HSE12s gives Sr6SeTe5(010) surface [C2/m, monoclinic] (13.9 Å film) a calculated smallest direct gap of 2.327 eV. GGA-PBEsol gives SrZn2 [P63/mmc] a volume of 21.4 Å³ per atom. Experiment gives SrZn2 (Imma) a volume of 24.28 Å³/atom (diffraction). HSE predicts that ordered Ba0.5Sr0.5LaF5 [I4/mmm, tetragonal] has a density of 5.436 g/cm³, a mean distance to the nearest neighbour of 2.520 Å, a lattice constant a of 5.748 Å, a lattice constant c of 12.81 Å, a mean distance from Ba to its 12 nearest neighbours of 2.835 Å and a mean distance from Sr to its 12 nearest neighbours of 2.789 Å. r²SCAN predicts that a Mg(Mn) center in TiTaMn4 [F-43m, cubic] (1 in 16) (remark: doubtful: the cells may be in different spin or electronic states, so their differences needn't come from the stated change) has a density of states within about 0.4 eV of the Fermi level of 0.807 states/eV per atom, a spin polarisation near the Fermi level of -6.02 %, a net spin moment of the cell of 17.25 μB and a largest spin moment on one atom of 2.659 μB. DFT-LDA gives a Si(Al) center in uranium trialuminide (UAl3) [Pm-3m, cubic] (1 in 24) (remark: not the ground state) a substitution energy of -0.54 eV. HSE gives a Sb(S) center (site 1 of 6) in Na2In2SiS6 [Cc, monoclinic] (1 in 24) a lattice constant a of 12.01 Å, a lattice constant b of 8.106 Å, a lattice constant c of 12.49 Å, a mean distance from the doped site to its 4 nearest neighbours of 2.956 Å and a change in volume per atom of 2.513 %. SCAN+rVV10 predicts that Ag2AuVSe4 [P-42m, tetragonal] (remark: doubtful) has an electron effective mass of 1.31 electron masses. PET-OMat-S (machine-learned potential) gives a neutral W-on-Ti antisite (6-fold site) in Ti2W2C3 [R3m] (28-atom cell, from the pure elements) a formation energy of 1.47 eV. SG4 predicts that a neutral Au(Zn) center in Y2AuZn [Fm-3m, cubic] (32-atom cell, from the pure elements) (remark: doubtful: it includes the strain energy of another functional's geometry) has a formation energy of -0.99 eV. HSE predicts that MgNi2Al [P4/mmm, tetragonal] has a density of states within about 0.2 eV of the Fermi level of 0.399 states/eV per atom and a mean Fermi velocity of 6.485 10⁵ m/s. SCAN+rVV10 predicts that a neutral v(Al) center in TiVAl2 [I4/mmm, tetragonal] (36-atom cell, from the pure elements) (remark: doubtful: it includes the strain energy of another functional's geometry) has a formation energy of 3.16 eV. rVV10 predicts that ordered Hf0.5Ti0.5S0.25Se1.75 [P3m1, trigonal] has a bulk modulus of 37 GPa. GGA-PBEsol gives a (010)-oriented film of PdNiSn (about 9 Å thick (on the ordered crystal's own axes), with Cu for the outermost Pd) a calculated band gap of 0.00 eV. DFT-LDA gives a neutral V(Pb) center in Zr2PbC MAX phase (32-atom cell) a density of states within about 0.4 eV of the Fermi level of 0.467 states/eV per atom. PET-OMat-S (machine-learned potential) gives MnFe4Pt2Ni3 [P4mm, tetragonal] a bulk modulus of 66 GPa. HISS predicts that CsAcTe2 [R-3m, rhombohedral] has a calculated widest gap near the Fermi level of 2.763 eV and a calculated gap between filled and empty levels of 2.763 eV. r2SCAN+D3(BJ)-ATM predicts that Fr2MoOCl5(100) surface [I4mm, tetragonal] (7.3 Å film) has a magnetic moment of 0.11 μB per atom. SevenNet-l3i5 (machine-learned potential) predicts that Sc3Ag2Ga4 [C2/m] has a lowest optical phonon at the zone centre (negative if imaginary) of 38.18 cm⁻¹. GGA-PBEsol predicts that a neutral V(Co) center (site 2 of 7) in PdCo7Si2Ge2 [Pm, monoclinic] (24-atom cell) has a density of states within about 0.4 eV of the Fermi level of 0.975 states/eV per atom, a spin polarisation near the Fermi level of -14.60 %, a net spin moment of the cell of 3.959 μB and a largest spin moment on one atom of 0.526 μB. GGA-PBEsol predicts that a neutral B(i) center in Sr5Cu2O8 [I4/mmm, tetragonal] (45-atom cell, from the pure elements) has a formation energy of -3.52 eV. DFT-LDA gives NiC2N2S2 [C2/m, monoclinic] a calculated gap between filled and empty levels of 0.045 eV. GGA-PBEsol predicts that Sr2CuGe2 [C2/m, monoclinic] has a lowest optical phonon at the zone centre (negative if imaginary) of 53.21 cm⁻¹. HSE gives CsVS2 [C2/c, monoclinic] a magnetic moment of 0.00 μB per atom. HSE predicts that a Pd(Au) center (next to 6 Al and 3 Sc) in ScAuAl [P-62c, hexagonal] (1 in 12) (remark: doubtful: the cells may differ in a second way, such as a distortion that only some of them made, so their differences needn't come from the stated change) has a density of states within about 0.4 eV of the Fermi level of 0.214 states/eV per atom. r²SCAN gives In substituting for Cu in LaCuO3 [R-3c] (1 in 8) a density of states within about 0.4 eV of the Fermi level of 0.257 states/eV per atom. DFT-LDA gives Cd substituting for In in beta-InSe [P63/mmc] (1 in 16) (remark: doubtful: it includes the strain energy of another functional's geometry) a substitution energy of 0.69 eV. GGA-PBEsol gives a neutral V(Sr) center in Sr2RuGa3 [P6_3/mmc, hexagonal] (36-atom cell) a density of states within about 0.4 eV of the Fermi level of 0.582 states/eV per atom. r2SCAN+rVV10 gives Pb substituting for Al (13-fold site) in Mn3Al9Si [P63/mmc] (1 in 18) (remark: doubtful: the moment doesn't fit the electron count, so bands are partly filled on this k-mesh) a net spin moment of the cell of 10.79 μB and a largest spin moment on one atom of 2.119 μB. r²SCAN gives a (10-11)-oriented film of Ni2AuIn4 (about 7 Å thick (on the ordered crystal's own axes)) a density of states within about 0.2 eV of the Fermi level of 0.544 states/eV per atom. GGA-PBEsol gives a (100)-oriented film of SrPd2P4 (about 10 Å thick (on the ordered crystal's own axes)) (remark: doubtful) a work function of 4.53 eV. GGA-PBEsol predicts that Sc4SnBiN2 [P-6m2, hexagonal] has a volume of 16.9 Å³ per atom. rVV10 predicts that Ni7Si [Fm-3m, cubic] has a density of states within about 0.4 eV of the Fermi level of 1.286 states/eV per atom and a largest spin moment on one atom of 0.564 μB.